Formula; Space group; System; Theory; Remark; Result; experiment
Al3B5As8; #6; -; rev-vdW-DF2; -; density of states within about 0.4 eV of the Fermi level 0.200 states/eV per atom; -
KSrCO3F; #187; +1.5% strain along the [0001] axis, no transverse cell relaxation; DFT (PBEsol); without LO-TO splitting; highest zone-center phonon frequency 1428 cm-1; -
ScGa2AlN4; #111; -; PET-OMat-S (machine-learned potential); -; lowest optical phonon at the zone centre (negative if imaginary) 179.8 cm⁻¹; -
alpha-Si3N4; P31c; -; r²SCAN+D3(BJ); -; calculated band gap 5.31 eV; optical gap 5.6 eV (powder, diffuse reflectance edge)
24R-carborundum; #160; +1% biaxial strain in (0001), no Poisson relaxation; PET-OMat-S (machine-learned potential); -; "energy relative to the unstrained cell 3.677 meV/atom; mean in-plane stress, positive in tension 5.491 GPa"; -
Zn2PI; #160; pressure: 0.5 GPa; DFT (PBEsol); without LO-TO splitting; highest zone-center phonon frequency 354 cm-1; -
Bi2InSbTe6; -; sheet, biaxial in-plane strain ε = +1%; DFT (PBE); -; "mean distance to the nearest neighbour 3.030 Å; height between the outermost atoms 7.377 Å; shortest distance from Bi to its first shell of neighbours 3.035 Å; longest distance from Bi to its first shell of neighbours 3.303 Å"; -
InGaAl2O6; #146; -; DFT (PBE); -; mean electron effective mass 0.28 m_e; -
titanium(IV) oxide-II; -; (100) plane strained biaxially by +0.75%; GFN1-xTB (tight binding); -; calculated band gap 2.03 eV; TiO2 (Pbcn): band gap 3.18 eV (powder, nanostructure, valence-loss EELS and UV-VIS diffuse reflectance)
cobaltous fluoride; -; sheet; DFT-LDA; -; largest spin moment on one atom 2.613 μB; -
Sr2SeCl2; #72; -; DFT (PBE); -; formation energy -2.18 eV/atom; -
orthorhombic nickel monogermanide; -; under uniaxial strain of -1.6% in the [100] direction; DFT (r2SCAN); -; calculated band gap 0.00 eV; -